Computed values

cubic Rb3TaSe4 in I-43m by PET-OMat-S (machine-learned potential) -> lowest optical phonon at the zone centre (negative if imaginary) 33.00 cm⁻¹
orthorhombic ScInTe3 in Cmc21 by HSE06+D3 -> calculated band gap 1.23 eV
tetragonal Y4LuP5 in I4/m, +2% (001) biaxial strain by HSE -> calculated band gap 0.00 eV
rhombohedral KAg2PCl6 in R3, +3% (0001) biaxial strain by r²SCAN (remark: doubtful) -> hole mass (harmonic mean over directions) 2.540 m_e
orthorhombic Nb3Ir4Ge4 in Immm by SevenNet-l3i5 (machine-learned potential) -> formation energy -0.34 eV/atom
Zr2MnPt9 in P4/mmm by BEEF-vdW -> formation energy -0.81 eV/atom
FeAlGe in I4mm by r²SCAN -> longitudinal speed of sound in a polycrystal 6.428 km/s, transverse speed of sound in a polycrystal 3.694 km/s, elastic Debye temperature 520.1 K
orthorhombic TiTa2Ge6 in C222, +2.4% [001] uniaxial strain by BEEF-vdW -> volume 16.5 Å³/atom
orthorhombic Ag2SnS2Te in Imm2 by PET-OMat-S (machine-learned potential) -> formation energy -0.21 eV/atom
orthorhombic ZrHfSiGe in Pmmm by r²SCAN -> volume 18.5 Å³/atom
rhombohedral CaLa2SnO6 in R-3 by WC -> formation energy -3.03 eV/atom
Cd2SnCuS4 in Imm2 by rev-vdW-DF2 -> formation energy -0.27 eV/atom
rhombohedral LaY2B6 in R-3m, +1% (0001) biaxial strain by WC -> calculated band gap 0.00 eV
trigonal Pt2Ni3Pb4 in P3m1, at 6 gigapascals by HSE -> volume 18.0 Å³/atom
Zr2SiGeO8 in Pmma by HSE -> calculated smallest direct gap 3.147 eV
hexagonal ZnAuSb in P63mc, (0001)-plane biaxial strain: +3%, cell clamped out of plane by GGA-PBEsol -> density of states within about 0.2 eV of the Fermi level 0.326 states/eV per atom, mean in-plane stress, positive in tension 1.674 GPa
urea phase IV (CH4N2O), at 0.5 gigapascals by M06-SX -> calculated band gap 7.58 eV
minium (Pb3O4), +1% (100) biaxial strain by GGA-PBEsol (remark: doubtful) -> hole mass (harmonic mean over directions) 1.062 m_e
VPd2Ge in I4/mmm by PET-OMat-S (machine-learned potential) (remark: not the ground state) -> elastic constant C44 35.82 GPa, Poisson's ratio (Hill average) 0.418
orthorhombic Zr2ScRh3 in Immm by OFR2 -> density of states within about 0.2 eV of the Fermi level 0.626 states/eV per atom
tellurite (TeO2) by r2SCAN+D3(BJ) -> volume 15.2 Å³/atom [experiment: volume = 15.36 Å³/atom (diffraction)]
Fe6Al2O in Fm-3m, spins parallel by GGA-PBEsol -> lattice constant a 7.263 Å, density 7.023 g/cm³, mean distance to the nearest neighbour 2.042 Å
tetragonal LiNbIrAl in P-42m, -0.8% (100) biaxial strain by HSE -> calculated band gap 0.00 eV
rhombohedral BiNiO3 in R-3c by HSE -> calculated band gap 0.00 eV [experiment: BiNiO3 (triclinic distorted perovskite, P-1): band gap = 1.1 eV (powder, soft X-ray emission and absorption)]
tetragonal Pu4LaCo3 in I4/mcm by GGA-PBEsol (remark: doubtful) -> calculated band gap 0.00 eV
Mg2CdZnS4 in P3m1 by DSH -> calculated smallest direct gap 3.720 eV
tetragonal Co4CuAg in P4/mmm by r²SCAN -> volume 12.1 Å³/atom
tetragonal Ni6SiSb in P4/mmm by TM -> formation energy -0.38 eV/atom
monoclinic Na3RuF7 in Cm by HSE -> largest spin moment on one atom 1.388 μB
monoclinic Y4Ta3NbO16 in C2, using the Sc4Ta3NbO16 cell parameters by GGA-PBEsol -> hole mass (harmonic mean over directions) 1.312 m_e
RhPb2 in Fm-3m by WC -> density of states within about 0.2 eV of the Fermi level 0.516 states/eV per atom, mean Fermi velocity 7.257 10⁵ m/s
trigonal Hf3B2N in P-3m1, -1.2% [0001] uniaxial strain by r2SCAN+SOC -> density of states within about 0.2 eV of the Fermi level 0.249 states/eV per atom